[PBE] Ga1 In1 O3 in Cm, +2% strain applied along the [010] axis: hole effective mass mh* harmonically averaged over directions = 2.032 m₀
[PBE] InCu in Pm-3m: calculated E_gap = 0.00 eV
[LDA] GaAl2 in P-3m1, +4.5% shear strain between [1-100] and [0001]: DOS near EF (about ±0.2 eV) = 0.386 states/eV per atom
[GW (G0W0@PBE)] CdS in F-43m, on the lattice of CdSe: calculated E_gap = 1.54 eV; vs experiment: unstrained CdS (F-43m): band gap 2.5 eV
[LDA] GaAlNP in R3m: C44 = 55.58 GPa, νH = 0.285, Vickers hardness predicted by an empirical model = 8.673 GPa, longitudinal acoustic velocity (polycrystalline average) = 7.002 km s⁻¹, speed of sound (shear waves, polycrystal) = 3.839 km s⁻¹, Debye temperature from elastic constants = 515.6 K
[CHGNet 0.3.0 (machine-learned potential)] Hf1 O6 Pb2 Sn1 in P4/mmm: cell volume per atom = 14.2 Å3/atom
[PBE] Ni6MgAlC2 in P4/mmm, -1.5% biaxial strain in the (001) plane: DOS near EF (about ±0.2 eV) = 0.552 states/eV per atom, total energy per atom referenced to zero strain = 5.868 meV per atom, ⟨σ∥⟩ (tension positive) = -5.877 GPa
[LDA] S4 Sn1 V1, 2D form: calculated E_gap = 0.00 eV
[PBE+D3] Al1 Ga1 Sb2 in Pmc2_1 (remark: doubtful): electron band mass = 0.08 m₀
[PBE] FeNiB in Amm2, +1.5% uniaxial strain along [001], other dimensions held: DOS near EF (about ±0.4 eV) = 0.816 states/eV per atom, spin polarisation near the Fermi level = -32.97 %, maximum site-projected spin moment = 1.944 Bohr magnetons, total energy per atom referenced to zero strain = 2.475 meV per atom, applied uniaxial stress (σ > 0 for tension) = 5.603 GPa
[LDA] Cd1 Mn1 Se2 in Cm, +1.6% biaxial strain in (010), no Poisson relaxation: net magnetic moment μ = 0.00 μB/atom
[PBEsol] Ca2 In2 O5 in Ima2: D_calc = 5.124 g/cc, average nearest-neighbour interatomic distance = 2.121 Å, a = 14.97 Å, b = 5.872 Å, c = 5.747 Å, Ca-site bond length averaged over the 7 nearest neighbours = 2.536 Å
[PET-OMat-S+D3(BJ) (machine-learned potential)] S7 Se1 Sn3 Ti1 in P3m1: GH = 19.86 GPa, Young's modulus E in the Hill approximation = 50.75 GPa, C11 = 128.4 GPa, C12 = 38.37 GPa, C13 = 11.99 GPa, C33 = 35.55 GPa
[PBEsol] Fe3 La2 Ru3 Si4 in P2/m, -0.5% strain applied along the [010] axis (remark: doubtful): total energy per atom referenced to zero strain = 0.270 meV per atom
[SevenNet-l3i5 (machine-learned potential)] Al2 Ge1 O7 Si1 in Cm: cell volume per atom = 10.7 Å3/atom
[rev-vdW-DF2] S2 Se2 Ti1 W1 in P3m1, pressure: 6 GPa: a = 3.272 Å, c = 11.54 Å, D_calc = 7.046 g/cc, average nearest-neighbour interatomic distance = 2.438 Å, distance from selenium to the closest atom in its first coordination shell = 2.517 Å, largest Se–ligand distance in the first coordination shell = 2.554 Å
[PBE] Ga1 In2 O6 Sc1 in R-3, R-3 ordering, 0% unlike pairs: heat of formation = -2.09 eV/atom
[WC] Co3 Fe3 Si2 in R3m, ε_biax = -3% in the (0001) plane: maximum site-projected spin moment = 2.616 Bohr magnetons
[WC] cubic cesium germanium iodide: cell volume per atom = 40.7 Å3/atom; vs experiment: CsGeI3 (R3m): volume 42.79 Å³/atom (293 K, diffraction)
[PBE] Hf2 Nb1 O8 Zr1 in Pmm2, +1.5% biaxial strain in (001), no Poisson relaxation: average nearest-neighbour interatomic distance = 2.074 Å, distance from niobium to the closest atom in its first coordination shell = 2.057 Å, largest Nb–ligand distance in the first coordination shell = 2.060 Å
[r2SCAN] HfTi3N4 in Cmmm, +3% biaxial strain in the (100) plane: cell volume per atom = 10.5 Å3/atom
[PBEsol] Br3 Cs1 V1 in P6_3/mmc (remark: not the ground state): maximum site-projected spin moment = 2.472 Bohr magnetons; vs experiment: ordered moment 1.8 μB (CsNiCl3 type, for V, extrapolated to 0 K, neutron diffraction)
[r2SCAN] ST12 germanium: calculated E_gap = 0.73 eV
[PET-OMat-S (machine-learned potential)] NaCl-type ytterbium telluride: cell volume per atom = 27.7 Å3/atom; vs experiment: volume 32.31 Å³/atom (diffraction)
[PET-OMat-S (machine-learned potential)] antiperovskite Fe3GaC: cell volume per atom = 10.5 Å3/atom
[RPBE] B1 niobium carbide, pressure: 3 GPa: cell volume per atom = 11.3 Å3/atom; vs experiment: NbC (Fm-3m) at ambient pressure: volume 11.16 Å³/atom (diffraction)
[r2SCAN] Al2 Ca1 O6 Zr1 in R32 (remark: doubtful: it includes the strain energy of another functional's geometry): heat of formation = -3.40 eV/atom
[MACE-MPA-0 (machine-learned potential)] lithium metavanadate (LiVO3) in R-3: cell volume per atom = 10.3 Å3/atom
[PBE] molybdenum mononitride (MoN) in P6_3/mmc, ε_biax = +1.6% in the (10-10) plane: c = 11.58 Å, D_calc = 8.857 g/cc, average nearest-neighbour interatomic distance = 2.170 Å, distance from molybdenum to the closest atom in its first coordination shell = 2.150 Å, largest Mo–ligand distance in the first coordination shell = 2.239 Å, εzz (z normal to the (10-10) plane) = -1.030 %; vs experiment: unstrained MoN (hexagonal): density 9.2 g/cm³ (298 K)
[SevenNet-l3i5 (machine-learned potential)] Ag2 Al1 Ga1 O4 in P-3m1: cell volume per atom = 12.0 Å3/atom
[PBEsol] nickel (Ni) in Fm-3m: C12 = 183.1 GPa, C44 = 145.8 GPa, maximum site-projected spin moment = 0.644 Bohr magnetons, νH = 0.300, longitudinal acoustic velocity (polycrystalline average) = 6.228 km s⁻¹, speed of sound (shear waves, polycrystal) = 3.331 km s⁻¹; vs experiment: C12 152 GPa (fcc, single crystal), C44 124.2 GPa (single crystal, 300 K), ordered moment 0.6 μB (fcc, for Ni, 0 K, neutron diffraction), Poisson's ratio 0.31 (293 K), longitudinal speed of sound 6040 m/s (298 K), transverse speed of sound 3000 m/s (298 K)
[EAM (force field)] Ag1 Al1 in P-6m2 (remark: doubtful: it relaxed to a cell whose proportions differ from the given one's by over 8%): cell volume per atom = 16.9 Å3/atom; vs experiment: Ag1 Al1 (R-3m): volume 17.18 Å³/atom (diffraction)